Formula & Symmetry & Functional & Average volume per atom [Å³/atom] & measured \\
\hline
Mg2W3O8 & P63mc & DFT (r2SCAN) & 11 & - \\
monoclinic Co$_{2}$SiP & P2$_{1}$/m & DFT (r2SCAN) & 11 & - \\
cubic La$_{2}$NH$_{3}$ & Pn$\bar{3}$m & hybrid DFT (HSE06) & 15 & - \\
tetragonal SmMgGe & I4/mmm & DFT (r2SCAN) & 23 & - \\
orthorhombic K$_{2}$PdAs$_{2}$S$_{5}$ & Cmcm & DFT (r2SCAN) & 27 & - \\
hexagonal In$_{3}$W$_{2}$Te$_{3}$Se$_{4}$ & P$\bar{6}$ & r²SCAN+rVV10 & 28 & - \\
triclinic Sn$_{9}$As$_{6}$OS$_{2}$ & P1 & DFT (r2SCAN) & 26 & - \\
triclinic Na$_{15}$W$_{4}$O$_{20}$ & P$\bar{1}$ & r²SCAN+U & 12 & - \\
orthorhombic IrAsSe & Pmn2$_{1}$ & r²SCAN+rVV10 & 18 & - \\
Cs2As3 & Fddd & DFT (r2SCAN) & 41 & - \\
orthorhombic GaVO$_{4}$ & Cmcm & hybrid DFT (HSE06) & 12 & - \\
monoclinic Rb$_{3}$TlCu$_{2}$Nb$_{2}$O$_{2}$Te$_{6}$ & P2$_{1}$ & HSEsol & 33 & - \\
triclinic Cu$_{13}$Ta$_{3}$Nb$_{9}$O$_{36}$ & P1 & DFT (r2SCAN) & 14 & - \\
orthorhombic PdAlF$_{7}$ & C222$_{1}$ & DFT (r2SCAN) & 11 & - \\
trigonal Na$_{2}$La$_{4}$Ge$_{2}$Te$_{3}$ & P$\bar{3}$m1 & DFT (r2SCAN) & 32 & - \\
zinc-blende InAs & F-43m & r²SCAN+rVV10 & 28 & volume 27.79 Å³/atom (diffraction) \\
BaAu2Sb2 & P21/m & r²SCAN+rVV10 & 26 & - \\
Tl2Ba2Te3 & I213 & r²SCAN+rVV10 & 40 & - \\
rhombohedral CaIn(OH)S$_{2}$ & R$\bar{3}$m & HSE06+D3 & 17 & - \\
monoclinic CuInW$_{2}$O$_{8}$ & C2/c & hybrid DFT (HSE06) & 12 & volume 11.68 Å³/atom (diffraction) \\
trigonal Ni$_{6}$Ga$_{2}$O$_{9}$ & P$\bar{3}$1m & hybrid DFT (HSE06) & 10 & - \\
hexagonal YZn$_{3}$P$_{3}$ & P6$_{3}$/mmc & DFT (r2SCAN) & 19 & - \\
BaSrBiScO6 & R3 & DFT (r2SCAN) & 14 & - \\
monoclinic Hg$_{3}$TeSe$_{2}$ & C2 & r²SCAN+D4 & 28 & - \\